Simulation summary

Compound; Symmetry; Functional; Remark; Result; measured
Mo2O12Y5; C2/m; DFT (r2SCAN); the magnetic order is undecided; "largest atomic moment 0.20 μB; magnetisation 0.05 T; lead of parallel spins over the best other order 0.0 meV per magnetic atom"; -
Fe3Sn4; C2/m; DFT (r2SCAN); -; net moment 0.00 μB per atom; -
FeNdO3 perovskite; -; r2SCAN+U; 4f moments left out; "largest atomic moment 3.93 μB; magnetisation 0.00 T; lead of parallel spins over the best other order -228 meV per magnetic atom"; ordered moment = 4.57 μB (for Fe, 43 K, neutron powder diffraction), saturation magnetisation = 0.0062 T (orthoferrite, weak net moment)
C3Hf4 (001); C2/c; DFT (r2SCAN); -; work function 3.47 eV; -